Computed values

## SnCuHf [P6$_3$mc, No. 186]
DFT-PBEsol results
atomic volume: 17.9 Å3/atom

## PtGaAl2 [Cmcm]
DFT-PBEsol results
remark: without LO-TO splitting
top zone-centre optical mode: 373 cm⁻¹

## Bi$_2$ScSbS$_6$ [P1, No. 1], under uniaxial strain of +2.4% in the [001] direction
DFT-r2SCAN results
energy relative to the unstrained structure: 2.064 meV atom⁻¹
uniaxial stress (+ tensile, − compressive): 1.015 GPa

## AgLiSe₆Sr₂Y₂ [Amm2]
MACE-MPA-0 (machine-learned potential) results
remark: without LO-TO splitting
top zone-centre optical mode: 376 cm⁻¹

## TaTl$_3$S$_4$ [I-43m, No. 217]
DFT-HSE06 results
atomic volume: 29.7 Å3/atom
measured: volume = 28.20 Å³/atom (diffraction)

## Hg$_3$Cd$_3$Se$_2$Te$_4$ [Cm, No. 8], under uniaxial strain of +1.2% in the [010] direction
DFT-r2SCAN results
a-axis length: 16.77 Å
unit-cell edge length b: 4.603 Å
c-axis lattice parameter: 10.77 Å
ρ: 6.681 g/cm³
mean distance to the closest neighbouring atom: 2.745 Å
shortest Se–X distance (X in the first shell): 2.664 Å

## Hf3TiBi2P2 [P3m1]
PBEsol+DMFT results
max. long-lived d moment (PM state): 0.075 μ_B
maximum short-time (τ = 0) d-shell moment: 1.645 μ_B
quasiparticle mass enhancement 1/Z: 1.057

## Ge3Si2C [P3m1]
DFT (LDA) results
atomic volume: 17.9 Å3/atom

## LaScNiCu [Amm2], on the lattice of LaYNiCu
SCAN results
near-Fermi-level density of states (DOS, window half-width ≈ 0.2 eV): 0.866 states/eV per atom

## TiSc$_2$O$_5$ [Cmc2$_1$, No. 36]
TM results
calculated energy gap: 3.51 eV

## YZrTaO6 [P42nm]
EV93 results
electron effective mass: 1.80 mₑ

## InNi$_3$Al$_2$ [R-3m, No. 166]
DFT-PBEsol results
atomic volume: 13.8 Å3/atom